Computed values

## Al6Co(100) (space group C2/m, no. 12), 8.6 Å film
EAM (force field) results
surface energy: 0.71 J/m2

## AlCoRhTi(110) (space group P4mm, no. 99), 6.4 Å film
revPBE results
density of states within about 0.2 eV of the Fermi level: 0.484 states/eV per atom

## CdO4Zn3 (space group Pm, no. 6)
PBEsol results
lattice constant a: 5.354 Å
lattice constant b: 3.291 Å
lattice constant c: 5.786 Å
density: 6.068 g/cm³
mean distance to the nearest neighbour: 1.986 Å
mean distance from Cd to its 4 nearest neighbours: 2.162 Å

## Th3Y(111) (space group Pm-3m, no. 221), 11.5 Å film
r²SCAN results
density of states within about 0.2 eV of the Fermi level: 1.240 states/eV per atom

## GeSiW(100) (space group I4mm, no. 107), 6.5 Å film
LDA results
work function: 5.08 eV

## CoNiSi3V (space group R3m, no. 160), neutral point defect Si_Co (next to 7 Si and 1 V), 36-atom cell
r²SCAN results
density of states within about 0.4 eV of the Fermi level: 0.475 states/eV per atom

## Zn3InGaO6 (space group R3m), Cd substituting for In, 1 in 4
PBEsol results
remark: doubtful
net spin moment of the cell: 0.376 μB
largest spin moment on one atom: 0.053 μB

## Pb4SSe3(110) (space group P4/mmm, no. 123), 15.1 Å film
PET-OMat-S (machine-learned potential) results
surface energy: 0.17 J/m2

## CuZnS2 (space group Pmc21), (010) surface, 19.5 Å film
PW91 results
calculated band gap: 0.00 eV

## AlGaO3(0001) (space group R-3, no. 148), 8.9 Å film
WC results
ionization potential: 6.67 eV

## ilmenite nickel titanium trioxide, point defect Fe_Ni, 25% Fe
PBEsol results
remark: not the ground state; doubtful
net spin moment of the cell: 6 μB
largest spin moment on one atom: 3.447 μB

## Al2GaInN4(100) (space group I-4, no. 82), 11.5 Å film
PBE results
electron affinity: 4.37 eV

## chromic fluoride (space group R-3c, no. 167), neutral point defect Cr_i, 32-atom cell
PBEsol results
calculated widest gap near the Fermi level: 0.755 eV
calculated gap between filled and empty levels: 0.000 eV

## GePt2Si(100) (space group Pmn21, no. 31), 7.3 Å film
PBEsol results
surface energy: 1.53 J/m2

## corundum-type gallium sesquioxide(0001), 4.5 Å film
rVV10 results
electron affinity: 4.06 eV
lab value: Ga2O3 (C2/m): electron affinity 4 eV

## M'-lutetium orthotantalate
SevenNet-0 (machine-learned potential) results
remark: doubtful: it relaxed to a cell whose proportions differ from the given one's by over 8%
volume: 12.6 Å³/atom
lab value: volume 11.92 Å³/atom (diffraction)